DFT results

- BPO4 in P21, at 15 GPa: PBEsol cell volume per atom 9.0 Å^3/atom; vs measured: BPO4 (P3121) at ambient pressure: volume 9.48 Å³/atom (diffraction)